Formula & Symmetry & System & Functional & Remark & Result & expt. \\
\hline
Si-decorated Σ3(111)/[1$\bar{1}$0] coherent twin GB in fcc-Cu & - & occupying Cu lattice sites, 3.01 solutes per nm² & PBEsol + Landauer transport & the same calculation in r2SCAN missed its lab check on pure metals' clean boundaries; the solute hardly binds there; the solute's site lies off the boundary plane; may not be converged & change in specific resistance relative to the clean grain boundary 0.0978 fΩ m²; resistance–area product (RA) 0.124 fΩ m²; mean electron reflection probability 12.2 %; Landauer conductance divided by cross-sectional area 0.9786 ×10¹⁵ S/m² & - \\
gas-phase reaction Al(CH3CH(CH2)CH3)2(CH3O) → Al(CH3CH(CH2)CH3)(CH3CHCH2)(CH3O) + CH3 & - & - & r²SCAN-D4//PBE0-D3(BJ) & not checked against measurements & reaction enthalpy at 298 K 291.1 kJ mol⁻¹ & - \\
the gas-phase reaction SiI3N(C(CH3)(NCH3))(CH3) → CH3NC(CH3)NCH2 + SiHI3 & - & - & optB88-vdW//PBE0-D3(BJ) & not checked against measurements & reaction enthalpy at 298 K 199.7 kJ mol⁻¹ & - \\
w-AlN & - & Al vacancy defect paired with a N vacancy defect, charge +3, spin 3/2, about Cs symmetry, nucleus: Al with 4 N at 1.89 to 1.90 Å, 2.84 Å from the atom with the most spin & DFT-HSE06 & a state with opposed spins is lower; the ground state is unsure; the isotropic part lacks core polarization & principal ²⁷Al hyperfine coupling of smallest magnitude 2.24 MHz; aluminum-27 A-tensor principal value ranked second by magnitude 2.25 MHz; largest-magnitude principal value of the ²⁷Al hyperfine tensor 2.81 MHz & - \\
unsupported (100) thin film of brookite-phase TiO$_{2}$ with 6 cation layers & - & both surfaces with 1 × (2 F in place of one O) per 28 Å² cell each, indexed to a 9.2 Å × 5.4 Å × 5.1 Å cell & r²SCAN+rVV10 & not checked against measurements & avg. cation Bader charge, cation layer no. 1 from surface, avg. of both faces 2.33 e; avg. cation Bader charge, cation layer no. 2 from surface, avg. of both faces 2.35 e; avg. cation Bader charge, cation layer no. 3 from surface, avg. of both faces 2.35 e & - \\
the reaction SiF3I* → SiF3* + I* on Mo/Si-terminated tetragonal MoSi2(110) & - & - & harmonic transition-state theory on optB88-vdW//rev-vdW-DF2 & the same calculation in rev-vdW-DF2 missed its lab check on barriers; DFT didn't follow the whole path & log10 of the rate constant of the forward reaction in s⁻¹ at 200 °C 11.2; log10 of the rate constant of the forward reaction in s⁻¹ at 300 °C 11.4; log10 of the rate constant of the forward reaction in s⁻¹ at 400 °C 11.6; log10 k$_{b}$ (s⁻¹ per site, unit coverages) at 300 °C -1.5; log10 of the reactive sticking coefficient at 300 °C 0.0 & - \\
reaction in water of the NH$_{2}$O⁻ anion with the silicon nitride model compound Si(OH)$_{3}$-NHSiH$_{3}$ to break the Si–N bond & - & 1 M etchant, 3 more waters treated explicitly, associative channel & PBE0-D3(BJ)/SMD//B3LYP-D4 & this method missed its lab check; in ωB97M-V/SMD it lies below a neighboring minimum, so is no barrier from that side & G(TS3, Si-N breaking + H transfer) − G(separated reactants) at 25 °C 31.9 kJ mol⁻¹ & - \\
Al3Hf & I4/mmm & interstitial Hf, having pushed one Al off its site, D022 structure & r²SCAN + dilute-defect thermodynamics & not checked against measurements; may not be converged with the cell's size & low-temperature effective formation energy at exact stoichiometry 1.99 eV & - \\
cleavage of the Si–N bond of the silicon nitride cluster model SiH(OH)$_{2}$-NHSiH$_{3}$ by HF in aqueous solution & - & 3 additional explicit water molecules, 1 M etchant, associative pathway, not the lowest path found & DLPNO-CCSD(T)/CBS//B3LYP-D4 plus ωB97M-V/SMD solvation & this method missed its lab check; ωB97M-V's Si-N barriers are far below those from measured etch rates & Gibbs free energy barrier at 25 °C (largest rise from the reactants or any preceding minimum) 69.0 kJ mol⁻¹ & - \\
AlCpCl2 adsorbed on Al-terminated θ-CuAl2(001) & - & - & detailed balance with unit sticking on rev-vdW-DF2 & this method missed its lab check on binding energies & desorption rate constant at 200 °C, log10(k/s⁻¹) -1.3; desorption rate constant at 300 °C, log10(k/s⁻¹) 1.8; desorption rate constant at 400 °C, log10(k/s⁻¹) 3.9 & - \\
O-covered Mo(110) (0.50 ML, threefold sites, 2×1) & - & C atom (in C2H5O; bonded to 3 H and C) of reacted SiMe3(OEt) (split into C3H9Si (on O) and C2H5O (on Mo)), adsorbed at a surface density of 0.89 × 10¹⁴ per cm² & RPBE ΔSCF on r²SCAN+rVV10 geometries & its lab check passed, but had no case like this; other products may be lower & C 1s binding energy (referenced to the Fermi level, calibrated to one measured line) 285.05 eV & - \\
orthorhombic TiSi$_{2}$ (titanium silicide) & Fddd, #70 & C interstitial migration & PBEsol on rescaled r²SCAN geometries & not checked against measurements; the barrier for three-dimensional diffusion is at rougher settings & migration energy for three-dimensional diffusion excluding zero-point energy 1.21 eV; energy barrier to diffusion in 3D with zero-point vibrational energy from r2SCAN 1.19 eV & - \\
a-Al$_{2}$O$_{3}$/a-In$_{3}$GaZn$_{2}$O$_{8}$ heterojunction & - & interface (1) & TASK & one small model of the interface; the same calculation in HSE06 missed its lab check & valence band offset, VBM of amorphous In$_{3}$GaZn$_{2}$O$_{8}$ minus VBM of amorphous Al$_{2}$O$_{3}$ -0.06 eV; CB offset for electrons in a-In$_{3}$GaZn$_{2}$O$_{8}$ at the a-Al$_{2}$O$_{3}$ barrier, E$_{C}$(a-Al$_{2}$O$_{3}$) − E$_{C}$(a-In$_{3}$GaZn$_{2}$O$_{8}$) 4.10 eV & - \\
Ne + Na system (two neutral atoms in free space) & - & lowest-energy electronic solution found & scalar-relativistic r²SCAN & - & energy of the next electron configuration found above the lowest at 0.1 Å separation 0.13 eV; energy of the next electron configuration found above the lowest at 0.125 Å separation 0.70 eV; energy of the next electron configuration found above the lowest at 0.25 Å separation 0.35 eV; energy of the next electron configuration found above the lowest at 0.4 Å separation 0.64 eV; energy of the next electron configuration found above the lowest at 0.45 Å separation 0.31 eV; energy of the next electron configuration found above the lowest at 0.6 Å separation 0.56 eV & - \\
a shorted capacitor of wurtzite AlN (0001) between Pt(111) electrodes & - & 8 cation planes thick, fcc Pt strained to fit the film, abrupt single-domain model & TASK on r²SCAN+rVV10 geometries & not checked against measurements; an electrode reconstructed & electric field across the film thickness (negative when opposing the polarisation) 0.0 MV/cm & - \\
Sc-doped, O-deficient Pca2_1 ZrO$_{2}$ with Sc on 6.25% of cation sites and O vacancies on 1.56% (charge-compensating) plus 1.56% (uncompensated) of the O sites & - & zero stress, single Zr$_{30}$Sc$_{2}$O$_{62}$ SQS, single domain, axis 1 ∥ long axis, axis 3 ∥ P (fluorite reference) & DFT-HSE06 & not checked against measurements & stiffness tensor element c$_{11}$ 339 GPa; stiffness tensor element c$_{22}$ 386 GPa; stiffness tensor element c$_{33}$ 387 GPa; stiffness tensor element c$_{23}$ 128 GPa; stiffness tensor element c$_{13}$ 102 GPa; stiffness tensor element c$_{12}$ 133 GPa & - \\
monoclinic InGaZnO$_{4}$ (indium gallium zinc oxide) & P2/m, #10 & Ir-for-Ga substitution, Ga and Zn ordered in rows, charge +1, spin 1/2, about Cs symmetry, nucleus: In with 6 O at 2.16 to 2.23 Å, 5.0 Å from the atom with the most spin, mean of 2 alike & DFT-HSE06 & the isotropic part lacks core polarization & ¹¹⁵In isotropic hyperfine constant 3.26 MHz; b(¹¹⁵In) (A∥ = a + 2b) 0.19 MHz & - \\
Ba2Nb5O9 & P4/mmm & - & DFT-r2SCAN & - & lattice parameter along the a axis 4.179 angstrom; lattice parameter c 12.248 angstrom & a = 4.171, c = 12.226 Å (diffraction) \\
H-covered Si(001)-2×1 & - & reaction Si3H8(g) + H* → Si2H5* + SiH4(g) (exchange with a surface group; the molecule's Si atom gives one of its own H atoms to the leaving group, and takes the surface's) at a surface Ge atom next to Ge, 2.36 nm² cell & transition-state theory on rev-vdW-DF2//r²SCAN+rVV10 & not checked against measurements & log10 of the number of barrier crossings per second per free site from the gas at 1 Torr, 400 °C -8.7; log10 of the number of barrier crossings per second per free site from the gas at 1 Torr, 600 °C -6.4; log10 of the number of barrier crossings per second per free site from the gas at 1 Torr, 800 °C -4.9; log10 of the number of barrier crossings per second per free site from the gas at 1 Torr, 1000 °C -3.9; log10(k/s⁻¹) from the adsorbed state at 400 °C 0.3; log10(k/s⁻¹) from the adsorbed state at 600 °C 3.2 & - \\
amorphous HfO$_{2}$ with 6.7 OH/nm² & - & reaction [C6H6N]* + MoO2Cl2 → Cl* + [C6H6N]MoO2Cl at a full inhibitor layer of aniline (bound by aniline + OH* → C6H6N* + H2O; 4.2 per nm²), less one molecule per cell,, simulation cell cross-section 1.19 nm² & HSE06-D3(BJ)//r²SCAN+rVV10 & not checked against measurements; in the adsorbed product the ligand only bridges to the surface; one patch of a glass that a learned potential made & adsorbed-product state energy with respect to the isolated reactants -0.42 eV & - \\
Ge + Ir system (two neutral atoms in free space) & - & pair energy minus the sum of the isolated-atom energies, lowest state found & scalar-relativistic PBE0 & not checked against measurements; lacks spin-orbit coupling, which matters here & energy relative to the separated atoms at R = 1.6 Å 6.514 eV; energy relative to the separated atoms at R = 1.8 Å -1.099 eV; energy relative to the separated atoms at R = 2 Å -3.860 eV & - \\
amorphous In-Zn-O with In:Zn = 1:1 & - & O atom (bonded to 2 In and 2 Zn; to 3 In and 1 Zn without the defect; 2.13 Å from the defect) at an O vacancy (charge +2; the missing O was bonded to 2 In and 2 Zn; nearest metals Zn at 2.1 Å, In at 2.3 Å, In at 2.5 Å, Zn at 3.0 Å and Zn at 3.1 Å) & LAK on r²SCAN geometries & such values missed their lab check; a learned potential made the glass & ¹⁷O quadrupole coupling constant (C_Q) 1.99 MHz & - \\
rutile SnO2 & P42/mnm & Li on Sn's site, with the pure elements as reservoirs & r²SCAN with HSE06 band edges & not checked against measurements & formation energy with the Fermi level at midgap 6.83 eV; q minimizing the formation energy E$_{f}$(q) at E$_{F}$ = E$_{g}$/2 above the VBM -1 e & - \\
diamond cubic Si & Fd-3m & As on Si's site next to B on Si's site, charge 0, C3v symmetry, atom: the defect's B, with 3 Si and 1 As as neighbours & DFT-r2SCAN & - & single-atom spring constant k$_{max}$ along the stiffest direction with all other atoms clamped 13.3 eV/Å²; middle eigenvalue of the on-site force-constant matrix with all other atoms held fixed 13.1 eV/Å²; on-site force constant along the softest direction (all other atoms fixed) 9.12 eV/Å² & - \\
anatase cell of 12 TiO$_{2}$ units in which dysprosium replaces 2 of the titanium atoms and 1 oxygen atom is missing & - & relaxed to zero stress, lowest-energy configuration sampled, SG P1 & r²SCAN+rVV10 & not checked against measurements; the anatase cell is partly reconstructed & shortest lattice parameter 3.591 angstrom; intermediate lattice parameter 3.620 angstrom; largest unit cell length 10.755 angstrom; unit-cell volume per formula unit (V/Z) 33.98 Å^3; greatest distance of any atom from its ideal site 1.31 angstrom & - \\
amorphous indium gallium zinc oxide with an atomic ratio of In:Ga:Zn = 5:1:6 & - & O atom (bonded to 1 In, 1 Ga and 2 Zn; 2.79 Å from the defect) at an O vacancy holding two H (charge 0; as two H on metals; the missing O was bonded to 3 In; nearest metals In at 2.0 Å, In at 2.4 Å, In at 2.5 Å, In at 2.6 Å and In at 3.1 Å) & LAK on r²SCAN geometries & such values missed their lab check; a learned potential made the glass; includes a lasting rearrangement of the glass & ¹⁷O quadrupole coupling constant (C_Q) -2.79 MHz & - \\
hexagonal TaN (tantalum nitride) & P$\bar{6}$m2, #187 & WC prototype, uniaxial deformation normal to the (0001) plane, zero transverse strain & DFT-r2SCAN & past the first instability in r2SCAN & lowest phonon frequency at 15% tensile strain (small-supercell wavevectors, translational modes excluded, negative if imaginary) -1.78 THz; lowest phonon frequency at 18% tensile strain (small-supercell wavevectors, translational modes excluded, negative if imaginary) -7.21 THz; lowest phonon frequency at 27% tensile strain (small-supercell wavevectors, translational modes excluded, negative if imaginary) -13.77 THz & - \\
amorphous In-Ga-Zn oxide (In:Ga:Zn = 2:1:1) & - & O atom (of a hydroxyl; neighbours Ga at 1.94 Å (which has 4 O), Zn at 2.19 Å (5 O), Zn at 2.31 Å (4 O); H at 0.973 Å; 0.97 Å from the defect) at interstitial H (charge +1; as a hydroxyl; nearest metals Zn at 2.4 Å, Ga at 2.5 Å, In at 2.7 Å, Zn at 2.8 Å and Ga at 3.1 Å) & DFT-r2SCAN & not checked against measurements; a learned potential made the glass; without the cell's charged background, about 0.2 eV higher per unit of positive charge; with the core hole its sign may differ & initial-state oxygen 1s core-electron binding energy minus its mean value in the film without defects 1.16 eV; initial-state ΔBE(O 1s) vs. the same atom without the defect 1.24 eV & - \\
Gd,Ga-codoped m-ZrO$_{2}$ (P21/c), 6.25% Gd and 6.25% Ga per cation site, compensating V_O on 3.12% of O sites & - & σ = 0, single SQS configuration, Zr$_{28}$Gd$_{2}$Ga$_{2}$O$_{62}$ & r²SCAN+rVV10 & - & average Bader charge of Gd 2.21 e; average Bader charge of Zr 2.68 e; average Bader charge of Ga 1.99 e; average Bader charge of O -1.34 e & - \\
reaction Rh(acac)(cod)* + H* → Rh(cod)* + Hacac* on Rh(111) & - & Hacac: acetylacetone (enol), acac: acetylacetonate, cod: 1,5-cyclooctadiene & optB88-vdW//rev-vdW-DF2 & this method puts whole depositions too far uphill & ΔE$_{rxn}$ (species adsorbed separately) 0.15 eV & - \\
a-Si$_{3}$N$_{4}$ with an areal density of 4.3 per nm² for NH$_{2}$ and 4.3 per nm² for NH & - & reaction N-H* + HfI4 → N-HfI3* + HI, simulation cell cross-section 1.16 nm² & rev-vdW-DF2//r²SCAN+rVV10 & r2SCAN+rVV10 missed its lab check on barriers; its edge-sharing tetrahedra may be unusually reactive; one patch of a glass that a learned potential made; the slab has a lower form & transition-state energy referenced to the reactants at infinite separation -1.11 eV & - \\
TMA/InP(110) (clean surface) & - & molecular adsorbate, areal density 0.68 nm⁻² & rev-vdW-DF2//r²SCAN+rVV10 & the same calculation in r2SCAN+rVV10 missed its lab check; counts from the monomer, though the vapour can be largely dimers & binding energy to the surface (negative if bound) -1.19 eV & - \\